DFT (PBEsol) run on CoCu5 (P4/mmm), on the lattice of CoPt5 (remark: without LO-TO splitting) finished: highest phonon wavenumber at q = 0 (without LO–TO splitting) = 147 1/cm
PET-OMAD-S (machine-learned potential) run on Ta3Cu (Pm-3n) (remark: without LO-TO splitting) finished: highest phonon wavenumber at q = 0 (without LO–TO splitting) = 234 1/cm
optB86b-vdW run on IrAsTe (Pmn21) (remark: without LO-TO splitting) finished: highest phonon wavenumber at q = 0 (without LO–TO splitting) = 263 1/cm
DFT (PBEsol) run on Al3As2Sb (I-4m2), biaxial ε_∥ = +2.25%, (110) plane (remark: without LO-TO splitting) finished: highest phonon wavenumber at q = 0 (without LO–TO splitting) = 360 1/cm
DFT (r2SCAN) run on L12 TiCo3 (Pm-3m), biaxial ε_∥ = -1.2%, (111) plane (remark: doubtful; without LO-TO splitting) finished: highest phonon wavenumber at q = 0 (without LO–TO splitting) = 314 1/cm
SevenNet-l3i5+D3(BJ) (machine-learned potential) run on Cu2InBSe4 (I-4) (remark: without LO-TO splitting) finished: highest phonon wavenumber at q = 0 (without LO–TO splitting) = 555 1/cm
DFT (PBEsol) run on NbCo2 (Immm) (remark: without LO-TO splitting) finished: highest phonon wavenumber at q = 0 (without LO–TO splitting) = 237 1/cm
DFT (PBEsol) run on FeRh2In (P4/mmm), external pressure of 6 GPa (remark: without LO-TO splitting) finished: highest phonon wavenumber at q = 0 (without LO–TO splitting) = 238 1/cm
r²SCAN+D3(BJ) run on Zr3S5Se (Cm), fixed Sn3S5Se cell (remark: without LO-TO splitting) finished: highest phonon wavenumber at q = 0 (without LO–TO splitting) = 333 1/cm
hybrid DFT (HSE06) run on Cd2PtAg (P4/mmm) (remark: without LO-TO splitting) finished: highest phonon wavenumber at q = 0 (without LO–TO splitting) = 154 1/cm
hybrid DFT (HSE06) run on PbZnTe2 (P-4m2), fixed HgZnTe2 cell (remark: without LO-TO splitting) finished: highest phonon wavenumber at q = 0 (without LO–TO splitting) = 220 1/cm
r²SCAN+D3(BJ) run on magnesium telluride (R-3m), biaxial ε_∥ = +1%, (0001) plane (remark: without LO-TO splitting) finished: highest phonon wavenumber at q = 0 (without LO–TO splitting) = 253 1/cm
DFT (r2SCAN) run on CdThF6 (Fm-3m), on the lattice of CaThF6 (remark: without LO-TO splitting) finished: highest phonon wavenumber at q = 0 (without LO–TO splitting) = 570 1/cm
DFT (r2SCAN) run on Cs2RuClBr5 (I4mm) (remark: without LO-TO splitting) finished: highest phonon wavenumber at q = 0 (without LO–TO splitting) = 298 1/cm
SOGGA11 run on IrCoCuAl (F-43m) (remark: without LO-TO splitting) finished: highest phonon wavenumber at q = 0 (without LO–TO splitting) = 303 1/cm
DFT (LDA) run on 2H-tungsten diselenide, +6.75% [1-100]/[11-20] shear strain (remark: without LO-TO splitting) finished: highest phonon wavenumber at q = 0 (without LO–TO splitting) = 309 1/cm [measured: unstrained WSe2 (P63/mmc): highest zone-centre phonon = 310 cm⁻¹ (resonant Raman scattering)]
PET-OMat-S (machine-learned potential) run on Pb3MgS2Se2 (R3m) (remark: without LO-TO splitting) finished: highest phonon wavenumber at q = 0 (without LO–TO splitting) = 257 1/cm
rVV10 run on HfTi2S6 (R-3), fixed HfZr2S6 cell (remark: doubtful: the cells may differ in a second way, such as a distortion that only some of them made, so their differences needn't come from the stated change; without LO-TO splitting) finished: highest phonon wavenumber at q = 0 (without LO–TO splitting) = 318 1/cm
MACE-MPA-0 (machine-learned potential) run on PbGeSi6 (Cm) (remark: without LO-TO splitting) finished: highest phonon wavenumber at q = 0 (without LO–TO splitting) = 412 1/cm
DFT (PBEsol) run on NaLi2YP2 (P-3m1) (remark: without LO-TO splitting) finished: highest phonon wavenumber at q = 0 (without LO–TO splitting) = 446 1/cm
DFT (PBEsol) run on Mo4W5 (P-3m1), +3% [1-100]/[0001] shear strain (remark: without LO-TO splitting) finished: highest phonon wavenumber at q = 0 (without LO–TO splitting) = 259 1/cm
DFT (PBEsol) run on NaZnAs (P63/mmc) (remark: without LO-TO splitting) finished: highest phonon wavenumber at q = 0 (without LO–TO splitting) = 256 1/cm
DFT (r2SCAN) run on Ga4AsBi3 (P-43m) (remark: without LO-TO splitting) finished: highest phonon wavenumber at q = 0 (without LO–TO splitting) = 213 1/cm
Stillinger-Weber (force field) run on CdHgSTe (Pmm2), +0.8% biaxial strain in the (001) plane (remark: without LO-TO splitting) finished: highest phonon wavenumber at q = 0 (without LO–TO splitting) = 365 1/cm